Computed values

## carbon (space group Fd-3m), (110) surface plane, 10.1 Å thick hydrogen-passivated film
GLLB-SC results
calculated minimum direct band gap: 5.135 eV
expt.: bulk C (diamond, Fd-3m): smallest direct gap 7.3 eV

## ε-gallium telluride
HSE06@PBE results
calculated minimum direct band gap: 1.286 eV
expt.: GaTe (P63/mmc): smallest direct gap 1.45 eV (film, optical transmission)

## Ga3AsP2 (space group Cmc21), (100) surface, 11.6 Å film
HSE06@PBE results
calculated minimum direct band gap: 2.291 eV

## silver perrhenate (space group I4<sub>1</sub>/a), (001) surface plane, 5.8 Å slab
HSEsol results
calculated minimum direct band gap: 4.014 eV